Simulation summary

Crystal  Space group  Case  Theory  Result  observed
LiCrHfSe₄  P2/m, monoclinic  -  r2SCAN meta-GGA  maximum local moment m_max 2.93 μB; saturation magnetization 0.00 T; energy of the lowest non-ferromagnetic order relative to the ferromagnetic state -8 meV per magnetic atom  -
D022 VNi₃  -  -  r2SCAN meta-GGA  calculated density 8.68 g/cm3; ΔE vs. competing phases -48 meV/atom; E_coh 4.88 eV per atom; electronic DOS g(E_F) 0.55 per eV per atom  -
rock-salt MnSe  -  -  HSE06 hybrid DFT  maximum local moment m_max 4.49 μB; saturation magnetization 0.00 T; energy of the lowest non-ferromagnetic order relative to the ferromagnetic state -56 meV per magnetic atom  -
GdNi2B2  C2/c  -  r2SCAN meta-GGA  mean atomic volume 12.2 Å3/atom  -
VNi₂Sb₃  Cmcm, orthorhombic  -  r²SCAN+rVV10  calculated density 8.15 g/cm3; E_coh 4.10 eV per atom; electronic DOS g(E_F) 0.36 per eV per atom  -
PdCl2  C2/m  -  rev-vdW-DF2  magnetic moment 0.00 μ_B/atom  -
RbIr₄Sb₂  Cmmm, orthorhombic  -  r²SCAN+rVV10  magnetic moment 0.00 μ_B/atom  -
CsGaSe₂-mC16  C2/c, monoclinic  -  r²SCAN+rVV10  calculated band gap 2.91 eV  -
As₈S₁₆  P4, tetragonal  -  r²SCAN+D4  formation energy per atom 0.06 eV per atom  -
CuZnBS₃  C222₁, orthorhombic  -  HSE06 hybrid DFT  formation energy per atom -0.60 eV per atom  -
tetragonal MnCuAs  -  compare: mixture  PBEsol against the same mixture  ΔE vs. competing-phase mixture (PBEsol) 102 meV/atom  -
LaY2Ge6  Imma  -  r2SCAN meta-GGA  magnetic moment 0.00 μ_B/atom  -
KLaMnWO6  P21/m  -  r²SCAN+rVV10  maximum local moment m_max 4.08 μB; saturation magnetization 0.00 T; energy of the lowest non-ferromagnetic order relative to the ferromagnetic state -13 meV per magnetic atom  -
Bi2Sn5As2Te5  R-3m  -  r²SCAN+rVV10  calculated density 7.12 g/cm3; E_coh 3.13 eV per atom; electronic DOS g(E_F) 0.015 per eV per atom  -
K₃Mg₂B₁₁P₁₄  P2₁, monoclinic  -  r²SCAN+rVV10  calculated band gap 1.20 eV  -
FeVO(AsO₄)  C2/c, monoclinic  -  r²SCAN+U  calculated density 4.54 g/cm3  -
chalcopyrite AgAlTe₂  -  -  HSE06 hybrid DFT  calculated direct band gap 2.09 eV; calculated density 5.25 g/cm3; ΔE vs. competing phases -71 meV/atom  band gap 2.27 eV
CoNi₃Al₂  P-3m1, trigonal  -  r2SCAN meta-GGA  formation energy per atom -0.43 eV per atom  -
KAu3Te2  P-3m1  element: K  PBEsol, harmonic  PBEsol frequency of the lowest zone-center optical mode (imaginary given as negative) 19 cm⁻¹; highest Γ-point phonon frequency without LO-TO splitting (PBEsol) 208 cm⁻¹; min ω_ph(q) over cell-doubling q (PBEsol, < 0 if imaginary) -23 cm⁻¹; most negative phonon frequency (PBEsol, 0 if no imaginary modes) -23 cm⁻¹; ω_max (PBEsol phonons) 212 cm⁻¹  -
MgMnIr₂  Fm-3m, cubic  -  r2SCAN meta-GGA  maximum local moment m_max 3.60 μB; saturation magnetization 0.00 T; Fermi-level spin polarization magnitude 0.0 %; energy of the lowest non-ferromagnetic order relative to the ferromagnetic state -175 meV per magnetic atom  -
RbAcHgTe₃  Cmcm, orthorhombic  -  r2SCAN meta-GGA  calculated density 6.14 g/cm3; ΔE vs. competing phases -2 meV/atom; E_coh 3.18 eV per atom  -
SrNi₃Pd₂Sb₃  Cmcm, orthorhombic  -  r2SCAN meta-GGA  formation energy per atom -0.46 eV per atom  -
TiPt₂  Cmmm, orthorhombic  -  DFT (PBE)  mean atomic volume 15.5 Å3/atom  -
Cu₂ThO₄  I4₁/a, tetragonal  -  r2SCAN meta-GGA  maximum local moment m_max 0.60 μB; saturation magnetization 0.00 T; energy of the lowest non-ferromagnetic order relative to the ferromagnetic state -14.3 meV per magnetic atom  -
Cs₂BiNpO₆  Fm-3m, cubic  -  HSE06 hybrid DFT  calculated direct band gap 2.55 eV  -
ZrSiS  P4/nmm  -  r²SCAN+rVV10  magnetic moment 0.00 μ_B/atom  -
KNaFeSi₄O₁₀  P-1, triclinic  -  r²SCAN+U  mean atomic volume 13.8 Å3/atom  volume 13.80 Å³/atom (diffraction)
Mg₈O₇(OH)₂  Cm, monoclinic  -  r²SCAN+rVV10  magnetic moment 0.00 μ_B/atom  -
Cs(PF₆)Ar₂  Fm-3m, cubic  -  r²SCAN0  magnetic moment 0.00 μ_B/atom  -
NiHf₂Te₂  P6₃/mmc, hexagonal  -  r²SCAN+rVV10  maximum local moment m_max 0.14 μB; saturation magnetization 0.08 T; Fermi-level spin polarization magnitude 27 %; energy of the lowest non-ferromagnetic order relative to the ferromagnetic state 34 meV per magnetic atom  -
CuNbO₃  C2/m, monoclinic  -  DD-r²SCANH with spin-orbit coupling  calculated band gap 2.48 eV  band gap 2.0 eV (monoclinic)
PtRuF₆  R-3, rhombohedral  -  r²SCAN+rVV10  formation energy per atom -1.59 eV per atom  -